First-principles data

Within DFT (r2SCAN), monoclinic MgZnS₂ in Cm, No. 8 is found to have a dE_g/dP of 65.1 meV/GPa, a calculated volumetric deformation potential of the energy gap of -4.43 eV, a calculated logarithmic volume derivative of the minimum direct bandgap of -4.43 eV and a bulk modulus (K) of 68.0 GPa.
monoclinic La₂In₂Ga in C2/m, No. 12 was studied in DFT (r2SCAN), where its minimum indium–gallium bond distance d_min equals 2.74 Å and its minimum lanthanum–gallium bond distance d_min equals 3.18 Å.
AgCuS in Cmcm was studied in r²SCAN + SOC, where its magnitude of the valence-band spin splitting equals 0.00 meV, its α (VB spin splitting) equals 0.00 eV Å, its spin-orbit-induced spin splitting in the conduction band equals 0.00 meV and its spin-splitting coefficient αCB equals 0.00 eV Å.
Within DFT (r2SCAN), tetragonal Ni₉AlSn₂ in P4/mmm, No. 123 is found to have a logarithmic derivative of the magnetic moment with respect to volume of 1.57 and a bulk modulus (K) of 190 GPa.
Within r²SCAN+U+rVV10, tetragonal Cs₃MnCl₆ in I4/mmm, No. 139 is found to have a mean atomic volume of 34.8 Å3/atom.
Rb2CuIrCl6 in P-3m1 was studied in DFT (r2SCAN), where its r2SCAN band gap without spin-orbit coupling equals 1.11 eV.
Within r²SCAN+rVV10, rhombohedral NiMnTeS in R3m, No. 160 is found to have a largest sphere-integrated spin magnetisation of 3.94 Bohr magnetons.
Within DFT (r2SCAN), orthorhombic Sr₂Au₃In in Fmmm, No. 69 is found to have an imaginary part of the interband dielectric function at 3 eV of 4.1 and an imaginary part of the interband dielectric function at 5 eV of 5.7.
In experiments on CrFeP (Pnma), the volume is 11.55 Å³/atom (diffraction). hexagonal CrFeP in P6̄2m, No. 189 was studied in DFT (r2SCAN), where its mean atomic volume equals 11.5 Å3/atom.
orthorhombic EuFeOSe in Cmc2₁, No. 36 was studied in DFT (r2SCAN), where its m*h,a equals 14 m₀.
As measured, Ca4Al6O12(SO4) (ye'elimite, I4132) has a density of 2.61 g/cm³ (measured specific gravity). ye'elimite (calcium sulfoaluminate) in I4̄3m, No. 217 was studied in DFT (r2SCAN), where its hull distance equals 37 meV/atom, its cohesive energy equals 5.98 eV per atom and its density ρ equals 2.70 g/cc.
Within DFT (r2SCAN), orthorhombic Ca₄PtCu₃ in Pmm2, No. 25 is found to have a N_3d(EF) of Ca in states/(eV·Ca atom) of 0.32, a N_5d(EF) of Pt in states/(eV·Pt atom) of 0.11 and a N_3d(EF) of Cu in states/(eV·Cu atom) of 0.050.